DFT results

SrSiV2O8 in P-3m1 by DFT (r2SCAN) (remark: doubtful: the cell's symmetry or starting geometry may have kept it from a lower structure) -> calculated band gap 3.30 eV
tetragonal WIr4Ag3 in I4/mmm by r2SCAN+rVV10 -> density of states within about 0.2 eV of the Fermi level 0.898 states/eV per atom
rhombohedral Ag9Al5In in R3 by BEEF-vdW (remark: doubtful) -> density of states within about 0.4 eV of the Fermi level 0.266 states/eV per atom
LaAuO2 in P2/c by DFT (r2SCAN) -> mean distance from the O site to its first shell of neighbours 2.301 Å
C15 ZrFe2 by r2SCAN+SOC -> density of states within about 0.2 eV of the Fermi level 0.540 states/eV per atom, largest spin moment on one atom 2.255 μB, largest orbital moment on one atom, in size 0.037 μB [measured: ordered moment = 2.11 μB (for Fe, leaving out a diffuse negative magnetisation, at 4.2 K, by polarised neutron diffraction, on a single crystal)]
tetragonal MnCoN2 in I-42d by PET-OMat-S (machine-learned potential) -> energy of formation -0.25 eV per atom
rhombohedral carbonyl sulphide (COS) in R3m, under 1 GPa pressure by r2SCAN+D3(BJ) -> lowest optical phonon at the zone centre (negative if imaginary) 127.5 cm⁻¹
monoclinic ruthenium tetraoxide (RuO4) in C2/c by rev-vdW-DF2 -> volume 15.3 Å³ per atom
rhombohedral In2Al5P5Sb2 in R3m, under uniaxial strain of +3% in the [11-20] direction by hybrid DFT (HSE06) -> lattice constant a 4.094 Å, lattice constant c 70.05 Å, density 3.668 g/cm³, mean distance to the nearest neighbour 2.462 Å, shortest distance from P to its first shell of neighbours 2.356 Å, longest distance from P to its first shell of neighbours 2.565 Å
hexagonal xenon (Xe) in P6_3/mmc by HSE06+D3 -> calculated band gap 7.38 eV [measured: Xe (Fm-3m): band gap = 9.3 eV (6 K, Wannier fit to the exciton series in reflectivity)]
CrRu2MoN4 in P3m1 by v2-sregTM -> density of states within about 0.2 eV of the Fermi level 0.719 states/eV per atom
hexagonal ZrAu2Al in P6_3/mmc, -2.4% biaxial (0001) strain at constant perpendicular cell length by SOGGA -> calculated band gap 0.00 eV
tetragonal Hf5RhIr4 in P4/mmm by MACE-MPA-0 (machine-learned potential) -> shear modulus (Hill average) 24.01 GPa, Young's modulus (Hill average) 68.67 GPa, elastic constant C11 159.1 GPa, elastic constant C12 155.3 GPa, elastic constant C13 183.9 GPa, elastic constant C33 272.7 GPa
monoclinic Ba2BiTaO6 in C2/m, under uniaxial strain of -4.5% in the [010] direction by GLLB-SC (remark: doubtful) -> hole mass (harmonic mean over directions) 0.462 m_e
monoclinic LuScNb2Si2 in P2_1/m by DFT-PBEsol -> density of states within about 0.4 eV of the Fermi level 0.721 states/eV per atom
In7GaP2As6 in Pmm2, +2% biaxial strain in the (001) plane, other dimensions held by DFT-PBEsol -> energy relative to the unstrained cell 8.162 meV/atom, mean in-plane stress, positive in tension 2.363 GPa